Computed values

Compound; Symmetry; Case; Theory; Remark; Result; measured
Ba₃CdO₄; Cmmm, orthorhombic; -; DFT (r2SCAN); -; electron effective mass 0.35 m0; -
MgIrLi₂; F-43m, cubic; -; DFT (r2SCAN); doubtful; Fermi velocity averaged over the Fermi surface 6.501 10⁵ m/s; -
Mg₂ZrCu; P4/mmm, tetragonal; -; TM; -; "DOS near EF (about ±0.2 eV) 0.750 states/eV per atom; Fermi velocity averaged over the Fermi surface 4.702 10⁵ m/s"; -
Hf2MoPt; P4/mmm; -; optB88-vdW; -; Debye temperature from elastic constants 267.6 K; -
Cd2MgSe2Te; P3m1; -; DFT-LDA; -; hole effective mass mh* harmonically averaged over directions 0.237 m0; -
ε-Ti2N; P42/mnm; -4.5% uniaxial strain along [001]; hybrid DFT (HSE06); -; V/N 11.8 Å3/atom; unstrained Ti2N (P42/mnm): volume = 12.37 Å³/atom (diffraction)
CuZnInSe₃; Cm, monoclinic; -; MACE-MPA-0+D3(BJ) (machine-learned potential); -; bulk modulus B0 62 GPa; -
δ-VPO₅; -; +1% axial strain in the [001] direction; r²SCAN+D3(BJ); -; hole effective mass mh* harmonically averaged over directions 4.638 m0; -